DFT results

2H-WSe2 (P63/mmc)
functional: r²SCAN+D3(BJ)
volume: 21 Å³/atom
lab value: volume = 20.26 Å³/atom (diffraction)

NiCu2Al (I4/mmm, No. 139)
functional: DFT-LDA
volume: 11 Å³/atom

In3GaAsPSb2 (Cm, No. 8), ε_biax = -0.5% in the (001) plane
functional: r²SCAN
remark: without LO-TO splitting
highest zone-center phonon frequency: 334 cm-1

HfZr2 (P6/mmm, No. 191), ε_biax = -1.5% in the (0001) plane
functional: AM05
volume: 21 Å³/atom

BaSe3 (Cmcm, No. 63)
functional: GGA-PBEsol
formation energy: -1.0 eV/atom

ScTlTe3 (Cmc21)
functional: HSE06+D3(BJ)
formation energy: -0.7 eV/atom

SrMgLa2 (Pmm2), on the lattice of CaMgLa2
functional: HSEsol
remark: doubtful: it relaxed to a cell whose proportions differ from the given one's by over 8%
density of states within about 0.2 eV of the Fermi level: 0.869 states/eV per atom
mean Fermi velocity: 3.040 10⁵ m/s

Ti3MnFe2 (P4/mmm, No. 123)
functional: WC
density of states within about 0.2 eV of the Fermi level: 0.556 states/eV per atom
spin polarisation near the Fermi level: -40.39 %
largest spin moment on one atom: 0.640 μB

PtRh4Ti5 (P4/mmm)
functional: GGA-PBEsol
density of states within about 0.2 eV of the Fermi level: 1.185 states/eV per atom

delafossite AgAlO2 (R-3m, No. 166)
functional: B3PW91
calculated band gap: 3.2 eV
lab value: optical gap = 3.6 eV (powder, diffuse reflectance)

Cd2Zr3O8 (C2/m), -2.4% uniaxial strain along [001]
functional: GGA-PBEsol
static dielectric constant: 19

NbVN2 (P3m1, No. 156)
functional: PET-MAD-S 1.6 (machine-learned potential)
lowest optical phonon at the zone centre (negative if imaginary): 111.4 cm⁻¹

Sr4TiSnO8 (C2/m, No. 12)
functional: r²SCAN
lowest optical phonon at the zone centre (negative if imaginary): 49.63 cm⁻¹
mean electronic relative permittivity: 4.005
long-wavelength refractive index (mean over directions): 2.001

AgMnInS3 (P1, No. 1), ε_biax = -1% in the (001) plane
functional: GGA-PBEsol
lattice constant a: 3.924 Å
lattice constant b: 5.602 Å
lattice constant c: 6.941 Å
density: 4.660 g/cm³
mean distance to the nearest neighbour: 2.377 Å
shortest distance from S to its first shell of neighbours: 2.315 Å

Pb3SnO (Pm-3m, No. 221)
functional: HSE
Poisson's ratio (Hill average): 0.333
longitudinal speed of sound in a polycrystal: 3.016 km/s
transverse speed of sound in a polycrystal: 1.508 km/s
elastic Debye temperature: 171.2 K

ZrAgGa2 (P4/mmm), at 1.5 GPa
functional: r²SCAN+SOC
volume: 17 Å³/atom